Computed values

compound  space group  system  theory  remark  result  experiment
Ti3Cu4  I4/mmm  biaxial ε∥ = -2%, (001) plane  PET-OMat-S (machine-learned potential)  -  elastic strain energy 6.751 meV per atom; average in-plane stress (tensile positive) -3.797 GPa  -
Ga2NAs  P3m1  -  PET-OMat-S+D3(BJ) (machine-learned potential)  without LO-TO splitting  highest optical phonon frequency at Γ 595 cm⁻¹  -
Ba4Pd3PtTe4  C2  -  r2SCAN  -  calculated Eg 0.35 eV  -
Sr2V2O7  C2/m  -  HSE06  -  calculated Eg 4.90 eV  Sr2V2O7 (P-1): band gap = 2.97 eV (powder, UV-visible absorption edge)
Cd5HgZn2S8  P3m1  -  PBEsol  -  C13 46.91 GPa; C33 111.6 GPa; C44 16.38 GPa; ν (Hill average) 0.363; longitudinal wave velocity of the polycrystalline aggregate 4.177 km/s; speed of sound (shear waves, polycrystal) 1.935 km/s  -
YAlO3  Imma  -  PBEsol  -  B0 199 GPa  YAlO3 (Pnma): bulk modulus = 204 GPa (room-temperature measured value quoted from Poirier)
SrAc2S2H4  I4/mmm  -  SevenNet-0 (machine-learned potential)  -  minimum optical phonon frequency ω_min at the Γ point (imaginary modes negative) 59.92 cm⁻¹  -
Sr2PdAl2Ga  P-6m2  -  vdW-DF2  -  atomic volume 27.8 Å³ per atom  -
Mo2GaC  P-6m2  -  PET-OMAD-S (machine-learned potential)  -  Hill-averaged shear modulus GH 117.7 GPa; polycrystalline Young's modulus (Hill) 298.2 GPa; relative energy E_rel (reference: R3m structure) 24.65 meV per atom; ν (Hill average) 0.266; longitudinal wave velocity of the polycrystalline aggregate 6.446 km/s; speed of sound (shear waves, polycrystal) 3.637 km/s  -
CaPtAs  P-6m2  -  r2SCAN  -  300 K lattice-scattering resistivity in the basal plane 18.47 μΩ cm; c-axis resistivity due to electron-phonon scattering at 300 K 92.52 μΩ cm; electron-phonon interaction constant lambda 0.610; electron MFP at 300 K 5.522 nm  CaPtAs (tetragonal noncentrosymmetric CaPtAs type, I41md): electron–phonon coupling constant = 0.5 (ceramic, by McMillan's formula, specific heat and Tc)
AsVO4  I41/amd  -  PBEsol  -  reciprocal of the direction-averaged inverse hole effective mass 0.535 m_0  -
Sr8RuIr3  Pm-3m  -  PBEsol  -  DOS within ~0.4 eV of EF 0.724 states/eV per atom  -
Al4N3P  P3m1  -  r2SCAN  -  crystal density 3.011 g/cm3; mean nearest-neighbour (NN) spacing 1.943 Å; length of lattice vector a 3.272 Å; unit-cell parameter c 10.77 Å; average distance from the Al site to its first coordination shell 1.945 Å  -
CsIO3  Pmn21  -  HLE17  -  photon energy at which the absorption coefficient reaches 10 μm⁻¹ 3.784 eV; optical reflectance for 589 nm light 11.03 %; n at 589 nm 1.995; 589 nm extinction coefficient 0.000; n at 193 nm 1.635; 193 nm extinction coefficient 0.530  -
YAgSe2  P2/m  -  PBEsol  -  crystal density 5.870 g/cm3; mean nearest-neighbour (NN) spacing 2.670 Å; length of lattice vector a 6.753 Å; unit-cell parameter b 4.156 Å; unit-cell parameter c 7.151 Å; β angle of the conventional unit cell 90.18 degrees  YAgSe2 (orthorhombic, AgErSe2 type, P212121): density = 5.79 g/cm³ (X-ray density)
Zn3V2O8  P-1  15 GPa  r2SCAN  -  atomic volume 10.1 Å³ per atom  -
Zr3N4  C2/m  -  HSE06  -  calculated Eg 1.71 eV  Zr3N4 (cubic (c-Zr3N4), I-43d): band gap = 1.6 eV
Sc4Zr  I4/m  -  SevenNet-l3i5 (machine-learned potential)  -  atomic volume 24.0 Å³ per atom  -
LaAu2Sn2  I4/mmm  in the unit cell of LaAu2Ge2  HSE06  -  calculated Eg 0.00 eV  -
MgAg2SiSe4  I-42m  under uniaxial strain of +3% in the [001] direction, other dimensions fixed  N12-SX  -  calculated Eg 1.77 eV  -
Ca2AgCuAs2  P-6m2  -  PBEsol  -  Hill-averaged shear modulus GH 38.33 GPa; polycrystalline Young's modulus (Hill) 96.05 GPa; C11 155.5 GPa; C12 65.06 GPa; C13 30.96 GPa; C33 73.32 GPa  -
scheelite-type ZrGeO4  -  biaxial ε∥ = +0.8%, (100) plane  rigid-ion Morse (force field)  -  atomic volume 10.6 Å³ per atom  unstrained ZrGeO4 (I41/a): volume = 10.41 Å³/atom (diffraction)
Ti2Se  P63/mmc  -  BEEF-vdW  -  ΔEf -0.66 eV atom⁻¹  -
ordered In0.6Al0.4P  I-4m2  +2% (001) biaxial strain, out-of-plane dimension fixed  PBEsol  -  elastic strain energy 9.253 meV per atom; average in-plane stress (tensile positive) 3.051 GPa  -